Computed values

orthorhombic GaPtTb (space group Pnma) / r2SCAN meta-GGA (remark: 4f levels left out) / calculated bandgap energy: 0.00 eV
SrPdSn (space group C2/m) / r2SCAN meta-GGA / calculated bandgap energy: 0.00 eV
K2Hg3Br8 (space group C2/m) / HSE06 hybrid DFT / calculated bandgap energy: 3.37 eV
Mg3Ir2ZnSi2 (space group P3m1) / r2SCAN meta-GGA / calculated bandgap energy: 0.00 eV
tetragonal ordered Ba0.75Sr0.25TiO3 (space group I4mm) / GW (G₀W₀@r2SCAN) / calculated bandgap energy: 3.56 eV
orthorhombic In3TlBr4 (space group Cmmm) / r2SCAN+rVV10 / calculated bandgap energy: 1.24 eV
monoclinic C19H17N (space group P2_1) / HSE06 hybrid DFT / calculated bandgap energy: 3.65 eV
C7H4CuN4O3 (space group P-1) / HSE06 hybrid DFT / calculated bandgap energy: 2.49 eV
monoclinic In6S7 (space group P2_1/m) / HSE06 hybrid DFT / calculated bandgap energy: 0.81 eV [lab value: band gap = 0.75 eV (intrinsic dark conductivity)]
hexagonal YLuO3 (space group P6_3/mmc) / HSE06 hybrid DFT / calculated bandgap energy: 4.81 eV
monoclinic PdZnAgF6 (space group C2/c) / HSE06 hybrid DFT / calculated bandgap energy: 1.77 eV
hexagonal PdBaO3 (space group P6_3mc) / HSE06 hybrid DFT / calculated bandgap energy: 3.32 eV
trigonal NiPbAtO6 (space group P312) / HSE06 hybrid DFT / calculated bandgap energy: 0.12 eV
monoclinic ordered K1.5Na0.5RuO4 (space group C2/c) / HSE06 hybrid DFT / calculated bandgap energy: 2.59 eV
triclinic AgBrCl6 (space group P-1) / HSE06 hybrid DFT / calculated bandgap energy: 1.53 eV
monoclinic ThCu2Cs2Se4 (space group C2/m) / HSE06 hybrid DFT / calculated bandgap energy: 1.61 eV
monoclinic PtCa2P2 (space group C2/m) / r2SCAN meta-GGA / calculated bandgap energy: 0.00 eV
SeF (space group P1) / HSE06 hybrid DFT / calculated bandgap energy: 2.32 eV
cubic IrPaK2O6 (space group Fm-3m) / HSE06 hybrid DFT / calculated bandgap energy: 0.87 eV
orthorhombic BiAu2Sb (space group Pmmn) / HSE06 hybrid DFT / calculated bandgap energy: 0.00 eV
rhombohedral AlZn8Ca3 (space group R3m) / r2SCAN meta-GGA / calculated bandgap energy: 0.00 eV
ZrTe2Br5 (space group C2/m) / HSE06 hybrid DFT / calculated bandgap energy: 1.38 eV
triclinic O2PdF5 (space group P1) / HSE06 hybrid DFT / calculated bandgap energy: 1.56 eV
C10H7Br2NO2 (space group P-1) / HSE06 hybrid DFT / calculated bandgap energy: 4.08 eV